Calculated properties

## trigonal AlIn2NAs2 in P-3m1
HSE06 results
remark: doubtful: it includes the strain energy of another functional's geometry
formation energy: 0.11 eV/atom

## orthorhombic indium monosulfide in Pnnm, +3% uniaxial strain along [100]
GLLB-SC results
mean electron effective mass: 0.65 m_e
experimental value: unstrained InS (orthorhombic, Pnnm): electron mass 0.4 m_e

## orthorhombic Al2PAs in Pmn2_1, -2.4% uniaxial strain along [010]
PBEsol results
static dielectric constant: 11.1

## tetragonal AlRbS2 in P4_2/m
PBEsol results
lowest optical phonon at the zone centre (negative if imaginary): 32.93 cm⁻¹
onset of strong absorption (10 per μm): 4.378 eV
reflectance at 589 nm: 9.580 %
refractive index at 589 nm: 1.897
extinction coefficient at 589 nm: 0.000
refractive index at 193 nm: 2.300

## LaGdH2I4 in C2/m
PET-OMat-S+D3(BJ) (machine-learned potential) results
shear modulus (Hill average): 17.67 GPa
Young's modulus (Hill average): 43.23 GPa
Poisson's ratio (Hill average): 0.223

## triclinic C5H4N2O3Se2 in P-1
rVV10 results
remark: doubtful
hole mass (harmonic mean over directions): 2.358 m_e

## orthorhombic K7RbO4 in Imm2
r²SCAN results
density: 2.230 g/cm³
mean distance to the nearest neighbour: 2.657 Å
lattice constant a: 8.470 Å
lattice constant b: 8.534 Å
lattice constant c: 8.720 Å
mean distance from the Rb site to its 3 nearest neighbours: 2.771 Å

## CrP2Se6 in R3, -3% biaxial strain in the (0001) plane
rev-vdW-DF2 results
net magnetic moment: 0.23 μB/atom

## Ba7In3O2 in Cmmm
r²SCAN results
density of states within about 0.4 eV of the Fermi level: 0.586 states/eV per atom
shear modulus (Hill average): 18.41 GPa
Young's modulus (Hill average): 46.50 GPa
Poisson's ratio (Hill average): 0.263
longitudinal speed of sound in a polycrystal: 3.221 km/s
transverse speed of sound in a polycrystal: 1.826 km/s

## orthorhombic GaInS3 in Cmc2_1, +2.4% biaxial strain in the (010) plane, other dimensions held
rev-vdW-DF2 results
calculated band gap: 1.25 eV
experimental value: unstrained GaInS3 (P61): band gap 2.73 eV (imaging spectroscopic ellipsometry)

## GeS in Imma, at 3 GPa
PBEsol+D3(BJ)+SOC results
density of states within about 0.2 eV of the Fermi level: 0.044 states/eV per atom

## Os3Pd4 in C2/m
HSE12s results
volume: 14.2 Å³/atom

## tetragonal Ga2Pd5Mg in I4/mmm, on the lattice of MgPd5Cd2
PET-MAD-S 1.6 (machine-learned potential) results
bulk modulus: 85 GPa

## monoclinic SnSi5N8 in Pm, +2.25% shear strain between [010] and [001]
PBEsol results
hole mass (harmonic mean over directions): 1.255 m_e
median energy of the optical transitions: 8.795 eV
energy relative to the unstrained cell: 1.455 meV/atom
shear stress: 1.829 GPa

## tetragonal Ga5Co4Mn in P4/mmm
AM05 results
density of states within about 0.2 eV of the Fermi level: 0.484 states/eV per atom
spin polarisation near the Fermi level: -0.54 %
largest spin moment on one atom: 2.353 μB

## Hf2N2Se in P63/mmc, +1.6% biaxial strain in the (0001) plane
WC results
calculated smallest direct gap: 1.642 eV